Li3TaS4 (Pmn21, No. 31) by G0W0 from r2SCAN, before the exciton -> theoretical band gap by G0W0, before the exciton 4.75 eV
rock-salt neodymium monotelluride by r²SCAN -> density 7.01 g/cm³, energy above competing phases -60 meV/atom, states at Fermi level 0.57 per eV per atom; vs experimental value: density = 7.4 g/cm³ (cubic, theoretical density)
Na6BiH2Br (Fm-3m, No. 225) by a fit to the RPA's screening (on r2SCAN's bands) -> inverse range of the screening 1.04 Å⁻¹
MgTa2S4 (Pmma, No. 51), start: r²SCAN by GW (G0W0 from r2SCAN) -> theoretical band gap 0.7 eV
phosphoryl nitride (Cc, No. 9) by r²SCAN -> volume 13 Å³ per atom
LaPdBiSb (P4/nmm, No. 129) by r²SCAN -> volume 27 Å³ per atom
NaEuPO4 (Ama2, No. 40) by r²SCAN (remark: the magnetic order is undecided) -> largest atomic moment 6.76 μB, magnetisation 0.87 T, lead of parallel spins over the best other order 1 meV per magnetic atom
BaGdI5 (C2/c, No. 15) by r2SCAN+rVV10 -> magnetic moment 0.0 μB per atom
CsPbBiF6 (P-1, No. 2), NM calculation by r²SCAN -> theoretical band gap 4.9 eV
K2AuCrF6 (P-3m1, No. 164) by r²SCAN -> magnetisation μ0M in r2SCAN 0.20 T
Cs2AgBiF6 (Fm-3m, No. 225) by HSE -> theoretical least direct gap 5.15 eV
CsWSbO6 (Ima2) by PBEsol, at 300 K with vibrations -> volume at 300 K with vibrations by PBEsol 15.43 Å³ per atom
CeTaO4 (Cmc21) by r²SCAN -> volume 14 Å³ per atom; vs experimental value: CeTaO4 (P21/c): volume = 13.36 Å³/atom (diffraction)
strontium pernitride (Pa-3, No. 205) by GGA-PBE -> formation energy -0.3 eV per atom
AgOsO3 (Pnma, No. 62) by r²SCAN -> weak magnetisation μ0M 17.1 mT
EuPaCo2H6 (P4/mmm, No. 123) by r²SCAN -> magnetic moment 0.2 μB per atom